Computed values

DFT (PBEsol) predicts that FrAlO2 in Fd-3m, No. 227 has a formation energy of -2.50 eV/atom. mBEEF predicts that Al4NPAs2 in P-42m, No. 111 has a formation energy of -0.69 eV/atom. HSE06 hybrid DFT gives HfIr2Cu in I4/mmm, No. 139 (remark: doubtful: it includes the strain energy of another functional's geometry) a formation energy of -0.56 eV/atom. mBEEF predicts that SrMgC2O6 in R-3, No. 148 (remark: doubtful: it includes the strain energy of another functional's geometry) has a formation energy of -2.43 eV/atom. DFT (PBEsol) gives K2TiH6 in P-62m a formation energy of -0.30 eV/atom. r2SCAN meta-GGA gives LaPdP in P63/mmc, No. 194 a formation energy of -1.45 eV/atom. PET-OMat-S+D3(BJ) (machine-learned potential) predicts that zinc diphosphide (ZnP2) in Pna21, No. 33 has a formation energy of -0.20 eV/atom. Experiment gives ZnP2 (phase not stated) a formation enthalpy of -101.7 kJ/mol (298 K, relative to white phosphorus). r2SCAN meta-GGA gives Ba4N2BrI in R-3m a formation energy of -1.41 eV/atom. SevenNet-0+D3(BJ) (machine-learned potential) predicts that ZnSc2ZrN4 in I-4, No. 82 has a formation energy of -1.33 eV/atom. r2SCAN meta-GGA gives ordered ZrW0.5Mo0.5 in P4mm, No. 99 a formation energy of 0.05 eV/atom. DFT (PBEsol) gives Sr3La4O9 in R3, No. 146 a formation energy of -3.16 eV/atom. HSE06 hybrid DFT gives BaCuSn in P63/mmc, No. 194 a formation energy of -0.42 eV/atom. rVV10 gives Cu2CrS4 in I-42m, No. 121 a formation energy of -0.49 eV/atom. optB88-vdW predicts that LiTe2S in Cm (remark: doubtful: it includes the strain energy of another functional's geometry) has a formation energy of -0.38 eV/atom. r²SCAN+SOC gives Al4Se3Po2 in C2/m, No. 12 a formation energy of -0.39 eV/atom. DFT (PBEsol) predicts that RuCoGa2 in P4/mmm has a formation energy of -0.33 eV/atom. DFT-LDA predicts that In4AlPBi4 in I-4m2, No. 119 (remark: doubtful: it includes the strain energy of another functional's geometry) has a formation energy of 0.06 eV/atom. vdW-DF-C09 gives LaGa3 in Pmmn, No. 59 (remark: doubtful: it includes the strain energy of another functional's geometry) a formation energy of -0.56 eV/atom. HSE06 hybrid DFT predicts that InAu2Bi in Pm, No. 6 (remark: doubtful: it relaxed to a cell whose proportions differ from the given one's by over 8%) has a formation energy of -0.10 eV/atom. vdW-DF3-opt1 gives Sc2AlGaN4 in R3m, No. 160 a formation energy of -1.47 eV/atom. r2SCAN meta-GGA gives Li4CuNCl2 in Immm, No. 71 a formation energy of -1.19 eV/atom. HSE06 hybrid DFT predicts that Ti3NbMoGe3 in P4mm, No. 99 has a formation energy of -0.32 eV/atom. AM05 gives LiMgBi in R-3m (remark: doubtful: it includes the strain energy of another functional's geometry) a formation energy of -0.40 eV/atom. SCAN+rVV10 predicts that Ca2MgNAs in P4/mmm, No. 123 has a formation energy of -1.18 eV/atom. HSE06 hybrid DFT predicts that Zr3NbGa2N2 in P3m1 has a formation energy of -1.13 eV/atom. r²SCAN+SOC gives Ti2N in P-3m1 a formation energy of -1.44 eV/atom. Experiment gives Ti2N (P42/mnm) a formation enthalpy of -397.4 kJ/mol (handbook value quoted as experimental). optB88-vdW gives ordered Hf0.5Zr0.5W2 in F-43m, No. 216 a formation energy of -0.16 eV/atom. r²SCAN+rVV10+SOC predicts that Ru5GeSi4 in P4/mmm (remark: doubtful: it includes the strain energy of another functional's geometry) has a formation energy of -0.58 eV/atom. HSE06 hybrid DFT gives ScSbO4 in C2/m a formation energy of -2.35 eV/atom. PET-OMat-S (machine-learned potential) predicts that Ta2MoSi6 in C222, No. 21 has a formation energy of -0.46 eV/atom. r2SCAN meta-GGA predicts that LiSc2TaO6 in P21/c, No. 14 has a formation energy of -3.34 eV/atom. HSE06 hybrid DFT gives Cd3Hg3S2Se4 in P1 a formation energy of -0.53 eV/atom.